Computed values

Within MACE-MPA-0 (machine-learned potential), Na2LiN3C3O3 in Cm (remark: doubtful: the cell is unstable against strain in DFT) is found to have a bulk elastic modulus of 26 GPa. Sc2TaNbN4 in P-6m2 was studied in DFT (PBE), where its bulk elastic modulus equals 268 GPa. Within SevenNet-l3i5 (machine-learned potential), ScAlO3 in R-3 is found to have a bulk elastic modulus of 192 GPa. In the lab, ScAlO3 (Pnma) shows a bulk modulus of 218 GPa (isothermal equation of state from diffraction to 5.2 GPa). TiPdSi₂ in No. 11 was studied in PET-OMat-S (machine-learned potential), where its bulk elastic modulus equals 138 GPa. Within MACE-MPA-0 (machine-learned potential), Bi₄S₃Te₃ in No. 8 is found to have a bulk elastic modulus of 19 GPa. TaNbMoCo₉ in No. 160 was studied in SevenNet-l3i5 (machine-learned potential), where its bulk elastic modulus equals 229 GPa. Ti₅C₂N₃ in No. 166 was studied in PET-OMat-S (machine-learned potential), where its bulk elastic modulus equals 251 GPa. Ti₄CN₃ in No. 221 was studied in DFT (PBEsol), where its bulk elastic modulus equals 295 GPa. Within MACE-MPA-0 (machine-learned potential), PtCu5 in P-3m1 is found to have a bulk elastic modulus of 153 GPa. Within PBE+D3(BJ), zinc-blende GaP in F-43m is found to have a bulk elastic modulus of 86 GPa. In the lab, it shows a bulk modulus of 88 GPa (zincblende). Co6Fe4NiPt in Fmm2 was studied in EAM (force field), where its bulk elastic modulus equals 166 GPa. Within DFT (PBE), Sn₂Si₃Ge₅ in No. 44 is found to have a bulk elastic modulus of 59 GPa. Within DFT (PBEsol), CaMgTe₂ in No. 156 is found to have a bulk elastic modulus of 30 GPa. Within PET-OMat-S (machine-learned potential), Ag2CuSn in Pmm2 is found to have a bulk elastic modulus of 81 GPa. CdBiO2Br in P21/m was studied in PBE+D3(BJ), where its bulk elastic modulus equals 45 GPa. LaSnPb₂ in No. 123 was studied in DFT (PBE), where its bulk elastic modulus equals 49 GPa. Within GFN1-xTB (tight binding), AlInGa₄P₄As₂ in No. 8 is found to have a bulk elastic modulus of 68 GPa. Within PET-OMAD-S (machine-learned potential), Hg₂Zn₃S₄Se in No. 44 is found to have a bulk elastic modulus of 66 GPa. Within DFT (PBE), Hf₃ZrO₈ in No. 71 is found to have a bulk elastic modulus of 209 GPa. Within MACE-MPA-0 (machine-learned potential), Al₄AsP₃ in No. 215 is found to have a bulk elastic modulus of 95 GPa. Within PET-MAD-S 1.6 (machine-learned potential), Y₂AlIn₅ in No. 139 is found to have a bulk elastic modulus of 58 GPa. ZrNiSi₂ in No. 31 was studied in SevenNet-l3i5 (machine-learned potential), where its bulk elastic modulus equals 133 GPa. Cd3Pr in Fm-3m was studied in DFT (PBE) (remark: not the ground state), where its bulk elastic modulus equals 46 GPa. In₂AlBP₄ in No. 8 was studied in PET-OMat-S (machine-learned potential), where its bulk elastic modulus equals 76 GPa.